ScCu2InO4 (P-3m1)
functional: SevenNet-l3i5 (machine-learned potential)
remark: without LO-TO splitting
ω_max(Γ): 715 cm-1

GeScSbSe4 (I-4m2, tetragonal)
functional: PET-OMAD-S (machine-learned potential)
remark: without LO-TO splitting
ω_max(Γ): 253 cm-1

AgCuAl (I4mm)
functional: PET-OMAD-S (machine-learned potential)
remark: without LO-TO splitting
ω_max(Γ): 256 cm-1

fluorite-type CoSi2 (Fm-3m), +2% uniaxial strain along [111]
functional: SevenNet-0 (machine-learned potential)
remark: without LO-TO splitting
ω_max(Γ): 324 cm-1

halite (NaCl)
functional: GGA-PBEsol
remark: without LO-TO splitting
ω_max(Γ): 167 cm-1
experiment: NaCl (Fm-3m): highest zone-centre phonon 164 cm⁻¹ (film, far-infrared transmission)

CSiO4 (F-43m, cubic)
functional: SevenNet-0+D3(BJ) (machine-learned potential)
remark: without LO-TO splitting
ω_max(Γ): 1289 cm-1

Si4C3Ge (P-43m, cubic)
functional: r2SCAN meta-GGA
remark: without LO-TO splitting
ω_max(Γ): 665 cm-1

CuPt-ordered GaAlAs2 (R3m), at 2 GPa
functional: r2SCAN meta-GGA
remark: without LO-TO splitting
ω_max(Γ): 375 cm-1

wurtzite HgS
functional: GGA-PBEsol
remark: without LO-TO splitting
ω_max(Γ): 284 cm-1
experiment: HgS (P3121): highest zone-centre phonon 342 cm⁻¹ (Raman and infrared spectroscopy)

CsCl-type RbI (Pm-3m)
functional: GGA-PBEsol
remark: without LO-TO splitting
ω_max(Γ): 62 cm-1
experiment: RbI (Fm-3m): highest zone-centre phonon 76 cm⁻¹ (film, far-infrared transmission)

ZnSiO3 (R32)
functional: GGA-PBEsol
remark: without LO-TO splitting
ω_max(Γ): 795 cm-1

Ge3Si3N8 (R3, rhombohedral)
functional: MACE-MPA-0 (machine-learned potential)
remark: without LO-TO splitting
ω_max(Γ): 877 cm-1

Ni2PCl (P-4m2, tetragonal)
functional: MACE-MPA-0 (machine-learned potential)
remark: without LO-TO splitting
ω_max(Γ): 362 cm-1

tetragonal ZrOS (P4/nmm, tetragonal), under uniaxial strain of -1% in the [110] direction
functional: GGA-PBEsol
remark: without LO-TO splitting
ω_max(Γ): 583 cm-1

RuNiSi2 (ruthenium nickel silicide) (P2_1, monoclinic), -3% strain along [001], no Poisson relaxation
functional: MACE-MPA-0 (machine-learned potential)
remark: without LO-TO splitting
ω_max(Γ): 400 cm-1

SnGeS2 (Pmn21), at 4 GPa
functional: rVV10
remark: without LO-TO splitting
ω_max(Γ): 298 cm-1

SnSiGe2 (I-42d, tetragonal)
functional: r2SCAN meta-GGA
remark: without LO-TO splitting
ω_max(Γ): 394 cm-1

InAlPSb (Pmm2)
functional: GGA-PBEsol
remark: without LO-TO splitting
ω_max(Γ): 366 cm-1

SrHfMoO6 (strontium hafnium molybdenum oxide) (F-43m, cubic)
functional: GGA-PBE
remark: without LO-TO splitting
ω_max(Γ): 895 cm-1

Sn2ZrTiO6 (tin zirconium titanium oxide) (P4mm, tetragonal)
functional: GGA-PBE
remark: without LO-TO splitting
ω_max(Γ): 784 cm-1

Al3P2As (P3m1, trigonal), under uniaxial strain of -1% in the [0001] direction
functional: GGA-PBEsol
remark: without LO-TO splitting
ω_max(Γ): 439 cm-1

ScAlO3 (scandium aluminum oxide) (R3c, rhombohedral)
functional: GGA-PBE
remark: without LO-TO splitting
ω_max(Γ): 683 cm-1

NbWO5 (Pmc21)
functional: PET-OMAD-S (machine-learned potential)
remark: without LO-TO splitting
ω_max(Γ): 926 cm-1

cubic Si3N4
functional: r2SCAN meta-GGA
remark: without LO-TO splitting
ω_max(Γ): 981 cm-1
experiment: Si3N4 (P63/m): highest zone-centre phonon 1047 cm⁻¹ (Raman)